compound, symmetry, system, method, remark, result, experiment
3R-tantalum(IV) sulfide, -, "2D form, 1 layer", DFT-LDA, -, E_vac − EF 6.14 eV, TaS2 (P63/mmc): work function 5.6 eV
K2TaNbO6, "Fm-3m, #225", -, HSE06@PBE, -, calculated band gap 3.67 eV, KTa0.5Nb0.5O3 (alloy): band gap 3.6 eV
lithium antimonide (Li3Sb), "P63/mmc, #194", "(11-20) surface plane, 6.8 Å film", PBE+D3, -, EA 3.32 eV, "Li3Sb (hexagonal, P63/mmc): electron affinity 2.9 eV (n-type)"
PbSnSSe, "R3m, #160", -, WC, -, atomic volume 26.6 Å³ per atom, -
Sr2Sc2CAs2, P-6m2, "Ba substituting for Sr, 1 in 8", r2SCAN+rVV10, -, density of states within about 0.4 eV of the Fermi energy 0.232 states/eV per atom, -
ZnTe, F-43m, "(110) surface, 6.4 Å film", DFT (PBEsol), -, surface energy σ 0.36 J m-2, "surface energy 0.56 J/m² ((110) face, fracture energy, fracture experiments)"
In2AlP2As(11-20), "P3m1, #156", 4.2 Å film, DFT (PBE), -, ionization potential (IP) 5.52 eV, -
Cd5Hg2SeTe6, "Imm2, #44", "neutral Cd_i defect, 28-atom cell, from the pure elements", DFT (PBE), -, formation enthalpy 1.07 eV, -
In3AlP2As2(010), "Cm, #8", 10.4 Å film, DFT (PBEsol), -, EA 4.27 eV, -
MgZnSSe(11-20), "P3m1, #156", 6.0 Å film, PBE0@PBE, -, ionization potential (IP) 7.19 eV, -
K4IrO4(100), "I4/m, #87", 11.7 Å film, DFT (PBEsol), -, average nearest-neighbor distance ⟨dNN⟩ 2.226 Å; geometric slab thickness excluding atomic radii 11.77 Å; minimum interatomic distance 1.900 Å, -
Rb2CaSnCl5Br, "Amm2, #38", -, DFT-LDA, -, hole conductivity effective mass (directional harmonic mean) 0.481 m₀; largest normal-mode wavenumber at the simulation cell's Brillouin-zone center 287.1 1/cm, -
SnGeO4, Cmmm, "neutral Sn vacancy, 24-atom cell, from the pure elements", LAK, doubtful: it includes the strain energy of another functional's geometry, formation enthalpy 12.11 eV, -
Ba2YCu3O8, "P4/mmm, #123", "S_O defect (site 1 of 3), 12.5% S", r2SCAN meta-GGA, -, density of states within about 0.4 eV of the Fermi energy 0.506 states/eV per atom, -
TaPtSi2(100), "Pmn21, #31", 7.0 Å film, DFT (PBE), -, EA 4.53 eV, -
diaspore (HAlO2), -, "(110) surface plane, 6.9 Å film", r2SCAN+rVV10, -, ionization potential (IP) 6.24 eV, -